DFT results

With PET-OMat-S (machine-learned potential), we obtain for Ca3GeS4 [Pmm2] a formation energy of -1.66 eV/atom. Calculations on LaBiCu2O2Te2 [P4mm] with DFT-HSE06 yield a formation energy of -1.32 eV/atom. With DFT-HSE06, we obtain for LaYCu2 [Amm2] (remark: doubtful: it includes the strain energy of another functional's geometry) a formation energy of -0.19 eV/atom. Calculations on Co2MnAl [P4/mmm] with DFT-PBEsol yield a formation energy of -0.32 eV/atom. In the lab, Co2MnAl (alloy, Pm-3m) shows a formation enthalpy of -110.4 kJ/mol (298 K, high-temperature direct synthesis calorimetry). Calculations on AlScIn2N4 [Cmmm] with RPA@r²SCAN yield a formation energy of -0.69 eV/atom. With DFT-HSE06, we obtain for Pb2Mg2S3Se [R-3m] a formation energy of -1.00 eV/atom. With DFT-r2SCAN, we obtain for Sr3CaAu4As4 [C2/m] a formation energy of -1.05 eV/atom. Calculations on Na4Ni3Pd3 [Cm] with DFT-PBEsol yield a formation energy of 0.26 eV/atom. With BLYP, we obtain for LaYO4 [Cm] a formation energy of -3.10 eV/atom. Calculations on NaCl-type MgSe with DFT-r2SCAN (remark: doubtful: it includes the strain energy of another functional's geometry) yield a formation energy of -1.46 eV/atom. As measured, it has a formation enthalpy of -272 kJ/mol (NaCl type (B1), 298 K). With DFT (LDA), we obtain for Ge5S4Te [R-3m] (remark: doubtful: it includes the strain energy of another functional's geometry) a formation energy of -0.39 eV/atom. Calculations on Cs2K2OBr2 [I4/mmm] with SevenNet-l3i5 (machine-learned potential) yield a formation energy of -1.55 eV/atom. Calculations on defect stannite ZnIn2Se4 [I-42m] with WC yield a formation energy of -0.56 eV/atom. Calculations on PdAg [P-6m2] with DFT-HSE06 (remark: doubtful: it includes the strain energy of another functional's geometry) yield a formation energy of -0.10 eV/atom. Calculations on YAl2B2N5 [Imm2] with DFT-r2SCAN yield a formation energy of -1.02 eV/atom. With DFT-HSE06, we obtain for B2Al5As4Sb3 [R3m] a formation energy of -0.11 eV/atom.